r²SCAN gives Mn3TlTe4 (space group P6_3/mmc) a calculated density of 6.78 g/cm³, a cohesive energy per atom of 3.09 eV atom⁻¹ and a DOS at the Fermi level of 0.41 per eV per atom.
HSE predicts that tetragonal InTlTe2 (space group I4/mcm) has a calculated lowest direct bandgap of 1.21 eV.
r²SCAN+rVV10 gives Rb3ScBr6 (space group Fm-3m) a ΔEf of -1.9 eV atom⁻¹.
r²SCAN predicts that CdScInS4 (space group Imma) has a calculated band-gap energy of 1.8 eV.
GGA-PBE gives InLi3 (space group P2_1/m) a ΔEf of -0.2 eV atom⁻¹.
Measurements on NiMnSb (F-43m) find a saturation moment per atom of 1.33 μB (C1_b half-Heusler). r²SCAN+rVV10 gives half-Heusler NiMnSb (space group F-43m) a net spin moment of 1.3 Bohr magnetons per atom.
r²SCAN+U predicts that OsMnO4 (space group P2_1/c) has an average volume per atom of 11 A^3/atom.
Measurements on YbLiF4 (I41/a) find a volume of 11.63 Å³/atom (diffraction). r²SCAN+rVV10 predicts that scheelite-type YbLiF4 has an average volume per atom of 11 A^3/atom.
r²SCAN+U gives Pt3CoO6 (space group Cmmm) a modulus of rigidity (G) of 82 GPa and a Young's modulus of elasticity of 218 GPa.
r²SCAN predicts that V2Sr3H2O5 (space group I4/mmm) has a maximum on-site magnetic moment of 1.35 μ_B, a μ_0M_s of 0.00 T and a magnitude of the spin polarisation P at the Fermi energy of 0.0 %.
DD-RSH-CAM with spin-orbit coupling predicts that LaRb3I6 (space group R3) has a calculated band-gap energy of 6.2 eV.
r²SCAN gives Be3Cu2S4 (space group P-4m2) a net spin moment of 0.0 Bohr magnetons per atom.
r²SCAN+rVV10 predicts that LiMoCl4 (space group P2/c) has a calculated density of 3.23 g/cm³, a ΔE vs. competing phases of 40 meV atom⁻¹ and a cohesive energy per atom of 3.66 eV atom⁻¹.
r²SCAN+rVV10 gives PtK2F6 (space group P-3m1) a modulus of rigidity (G) of 20 GPa and a Young's modulus of elasticity of 51 GPa.
r²SCAN gives MnNdSi (space group P4/nmm) a calculated density of 5.99 g/cm³, a ΔE vs. competing phases of -61 meV atom⁻¹ and a DOS at the Fermi level of 0.18 per eV per atom.
PBEsol, Reuss's bound at 300 K gives YRh2Ge2 (space group I4/mmm) a Reuss lower bound on the bulk modulus at T = 300 K from GGA-PBEsol of 142 GPa.
GGA-PBE gives L12 TiIr3 (space group Pm-3m) a modulus of rigidity (G) of 169.5 GPa and a Young's modulus of elasticity of 427 GPa.
HSE06+D3 gives BiAgOS (space group P4/nmm) a calculated lowest direct bandgap of 1.84 eV, a calculated density of 8.98 g/cm³ and a ΔE vs. competing phases of 12 meV atom⁻¹.
r²SCAN+rVV10 predicts that PdY2Cs3Sb3 (space group Pmmn) has a calculated density of 5.23 g/cm³, a ΔE vs. competing phases of 124 meV atom⁻¹ and a cohesive energy per atom of 3.51 eV atom⁻¹.
GGA-PBE gives OsCs2O5 (space group P6_3/mmc) (no spin) a ΔEf of -1.4 eV atom⁻¹.
r²SCAN gives PdI2Br (space group C2) a calculated band-gap energy of 0.1 eV.
r²SCAN+rVV10 gives AuCsF6 (space group R-3) an average volume per atom of 17 A^3/atom.
r²SCAN predicts that Ti4AlN3 MAX phase has a net spin moment of 0.0 Bohr magnetons per atom.
r²SCAN gives FeCoCsO4 (space group I-4) a calculated lowest direct bandgap of 1.33 eV.